Ta₂W₃CN₄ (#156) / PBEsol / lowest optical phonon at the zone centre (negative if imaginary): 74.91 cm⁻¹ / resistivity from phonons at 300 K (in the basal plane): 37.72 μΩ cm / resistivity from phonons at 300 K (along c): 68.58 μΩ cm / electron-phonon coupling constant λ: 0.839 / electrons' mean free path at 300 K: 3.606 nm
ScSbSeTe₂ (#12) / PET-MAD-S 1.6+D3(BJ) (machine-learned potential) / volume: 30 Å³/atom
Zr3TiC (Pm-3m) / HSE06 / volume: 19 Å³/atom
CoIn (#221), on the lattice of RhIn / LDA (remark: without LO-TO splitting) / highest zone-center phonon: 159 cm-1
TiAlGe (P-62m) / PET-OMat-S (machine-learned potential) / shear modulus (Hill average): 31.02 GPa / Young's modulus (Hill average): 85.15 GPa / elastic constant C11: 157.2 GPa / elastic constant C12: 107.3 GPa / elastic constant C13: 78.06 GPa / elastic constant C33: 161.8 GPa
Li₃ClI₂ (#44), +0.75% biaxial strain in the (001) plane / HSE12s / calculated band gap: 5.2 eV
InGaB2As4 (Amm2) / HSE06 / calculated smallest direct gap: 0.747 eV / hole mass (harmonic mean over directions): 0.171 m_e
ordered Sc₀.₅In₀.₅WN₃ (#6), -3% biaxial strain in the (100) plane, other dimensions held / PBEsol / energy relative to the unstrained cell: 25.93 meV/atom / mean in-plane stress, positive in tension: -10.41 GPa
Al₂S₃ (#148) / r2SCAN / volume: 18 Å³/atom
KBa₂AsO₅ (#71) / r2SCAN / volume: 16 Å³/atom
zinc-blende CdSe, -2% biaxial strain in the (110) plane / r2SCAN-L / volume: 29 Å³/atom [experiment: unstrained CdSe (P63mc): volume 28.05 Å³/atom (diffraction)]
WMo₂Se₂Te₄ (#156), +2% biaxial strain in the (0001) plane / r2SCAN+rVV10 / energy relative to the unstrained cell: 10.37 meV/atom / mean in-plane stress, positive in tension: 3.274 GPa